First-principles data

| Compound | Symmetry | Case | experiment | Theory | Theoretical minimum direct energy gap [eV] |
|---|---|---|---|---|---|
| YGaAlN3 | #156 | lattice parameters set to YScAlN3 values | - | mBJ | 2.457 |
| PbPtSe4 | - | 2D sheet, lattice parameters set to SnPtSe4 values | - | hybrid DFT (HSE06) | 0.862 |
| wurtzite SiGe | P63mc | -0.75% uniaxial strain along [1-100] | - | hybrid DFT (HSE06) | 1.151 |
| ScZn2Te3Cl | #187 | - | - | hybrid DFT (HSE06) | 1.200 |
| cadmium metastannate | #161 | - | CdSnO3 (Pnma): band gap = 3.0 eV (powder) | HSE06@PBE | 2.328 |
| Mg3Cd2O5 | I4/mmm | +2.4% biaxial strain in the (100) plane | - | DFT (PBEsol) | 1.724 |
| Cd2Hg2ZnS5 | #44 | - | - | r2SCAN0 | 2.371 |
| ZnSnO2 | #6 | - | - | hybrid DFT (HSE06) | 1.527 |
| Pb2SbTaO6 | #25 | at a pressure of 1.5 GPa | - | DFT (PBEsol) | 1.161 |
| Fe2P-type barium dichloride | - | -1.5% [11-20] uniaxial strain | - | LAK | 5.174 |
| Na6LiAgS4 | #12 | (010) plane strained biaxially by -1% | - | HSE06@PBE | 3.662 |
| Mo2SSe3 | #156 | (0001) plane strained biaxially by +0.75% | - | HSE06@PBE | 1.585 |
| 2H-tungsten(IV) telluride | - | - | - | GW (G0W0 from PBE) | 1.394 |
| Cd3ZnS4 | P3m1 | on the lattice of Cd3ZnSe4 | - | DFT (PBE) | 0.832 |
| MgAl2SnO6 | #155 | - | - | DFT (PBEsol) | 1.600 |
| yttrium(III) fluoride | #164 | at a pressure of 12 GPa | - | AM05 | 7.585 |